1. Co-Pt-Pd compound CoPt$_{2}$Pd$_{2}$ (space group I4mm, #107): SevenNet-l3i5 (machine-learned potential) volume 14.7 Å³/atom
2. beryllium zinc selenide (BeZnSe$_{2}$) (space group Pna2$_{1}$, #33), 6 GPa: r²SCAN longest distance from Be to its first shell of neighbours 2.195 Å, change in volume -6.958 %
3. BaZnBiBr (space group R-3m): HSE06 calculated band gap 0.00 eV
4. TaNbCN (space group Pmm2): r²SCAN electron-phonon coupling constant λ 0.521, electrons' mean free path at 300 K 4.160 nm
5. TiSe (titanium(II) selenide) (space group P6$_{3}$/mmc, #194): MACE-MPA-0 (machine-learned potential) volume 17.3 Å³/atom [experiment: volume = 17.06 Å³/atom (diffraction)]
6. Ca$_{2}$SnO$_{4}$ (dicalcium stannate) (space group Pbam, #55), biaxial ε$_{∥}$ = -1.5%, (001) plane: HSE06 lowest optical phonon at the zone centre (negative if imaginary) 109.5 cm⁻¹
7. Pt-Pd compound PtPd$_{3}$ (space group P$\bar{6}$m2, #187): MS0 formation energy 0.01 eV/atom
8. V-Zn-Fe compound V$_{2}$Zn$_{5}$Fe (space group C222, #21), at the lattice parameters of V$_{2}$AlZn$_{5}$: v2-sregTM magnetic moment 0.21 μB/atom
9. potassium mercury oxide (K$_{6}$Hg$_{3}$O) (space group C2/m, #12), 1 GPa: r²SCAN volume 34.2 Å³/atom
10. Mg2HgGe (space group Fm-3m): r²SCAN formation energy -0.15 eV/atom
11. Sc-Ga-Al compound ScGa$_{3}$Al$_{2}$ (space group P$\bar{3}$m1, #164): MS2 formation energy -0.29 eV/atom
12. NaSbO$_{2}$ (sodium metaantimonite) (space group C2/c, #15): HSE06 calculated smallest direct gap 2.565 eV
13. PdF2-type magnesium difluoride: PET-OMAD-S (machine-learned potential) shear modulus (Hill average) 57.45 GPa, Young's modulus (Hill average) 145.8 GPa, energy relative to the rutile structure 54.08 meV/atom, Poisson's ratio (Hill average) 0.269, longitudinal speed of sound in a polycrystal 7.303 km/s, transverse speed of sound in a polycrystal 4.104 km/s [experiment: MgF2 (P42/mnm): Young's modulus = 139 GPa, Poisson's ratio = 0.269; MgF2 (rutile, P42/mnm): shear modulus = 54.6 GPa (single crystal, 293 K, Hill average from single-crystal constants, ultrasonic pulse), longitudinal speed of sound = 7.4 km/s (polycrystal), transverse speed of sound = 4.164 km/s (polycrystal, 298 K, ultrasonic pulse)]
14. La2PtSe (space group R-3m): r²SCAN resistivity at 300 K 61.9 μΩ cm
15. Ta-Cr compound Ta$_{3}$Cr (space group Immm, #71), at the lattice parameters of V$_{3}$Cr: r²SCAN (remark: without LO-TO splitting) highest zone-center phonon 363 cm-1
16. TeBr$_{3}$ (space group Cm, #8), 2 GPa: optB88-vdW (remark: without LO-TO splitting) highest zone-center phonon 215 cm-1
17. Ca3AlO (space group Pm-3m), -1% uniaxial strain along [110]: r²SCAN (remark: doubtful: the k-mesh, or the interpolation on it, may be too coarse) density 2.428 g/cm³, shortest distance from O to its first shell of neighbours 2.399 Å, longest distance from O to its first shell of neighbours 2.423 Å, mean transverse strain 0.212 %
18. YScZn4 (space group C2/m), on the lattice of YScAg4: HSE06 calculated band gap 0.00 eV
19. Si3Ge2Sn (space group I-4m2), at 3 GPa: HSE12s calculated smallest direct gap 0.675 eV
20. W2RuNi (space group P4/mmm): HSE06 density of states within about 0.2 eV of the Fermi level 0.399 states/eV per atom, mean Fermi velocity 6.792 10⁵ m/s, shear modulus (Hill average) 143.3 GPa, Young's modulus (Hill average) 373.3 GPa, elastic constant C11 422.3 GPa, elastic constant C12 315.9 GPa
21. V$_{4}$SnB$_{2}$Se (space group P$\bar{6}$m2, #187): MS2 calculated band gap 0.00 eV
22. InAl4P4Sb (space group R3m): PBEsol lowest optical phonon at the zone centre (negative if imaginary) 42.37 cm⁻¹
23. Zn-Al compound ZnAl$_{3}$ (space group Cmmm, #65): PBEsol (remark: without LO-TO splitting) highest zone-center phonon 345 cm-1
24. indium aluminum antimonide (In$_{3}$Al$_{4}$Sb$_{7}$) (space group R3m, #160): PET-OMat-S (machine-learned potential) shear modulus (Hill average) 22.21 GPa, Young's modulus (Hill average) 57.09 GPa, elastic constant C11 78.15 GPa, elastic constant C12 30.06 GPa, elastic constant C13 24.61 GPa, elastic constant C33 83.91 GPa
25. Sc-Rh-Pd-Cd compound ScRhPdCd (space group F$\bar{4}$3m, #216), at the lattice parameters of ScRhNiCd: PET-OMat-S (machine-learned potential) lowest optical phonon at the zone centre (negative if imaginary) 152.3 cm⁻¹
26. W-Co compound W$_{3}$Co (space group Pm$\bar{3}$n, #223): LDA (remark: doubtful) formation energy 0.10 eV/atom
27. hexagonal cadmium(II) telluride, +0.5% strain applied along the [0001] axis: r²SCAN (remark: without LO-TO splitting) highest zone-center phonon 141 cm-1 [experiment: unstrained CdTe (F-43m): highest zone-centre phonon = 141 cm⁻¹ (Raman scattering)]
28. scandium aluminum nitride (ScAl$_{3}$N$_{4}$) (space group P3m1, #156), biaxial ε$_{∥}$ = -0.5%, (0001) plane: DD-RSH-CAM calculated band gap 5.01 eV
29. cubic perovskite rubidium trifluorozincate (space group Pm$\bar{3}$m, #221): DD-RSH-CAM calculated band gap 10.27 eV
30. sodium yttrium silver selenide (NaY$_{2}$AgSe$_{4}$) (space group P2/m, #10): r²SCAN0 volume 24.6 Å³/atom
31. K$_{2}$Au$_{2}$SeS (space group Pmc2$_{1}$, #26): r²SCAN+SOC energy of mixing from KAuS and KAuSe in the Pnma structure 2.190 meV/atom
32. Li4CuNCl2 (space group Immm): PBEsol bulk modulus 41 GPa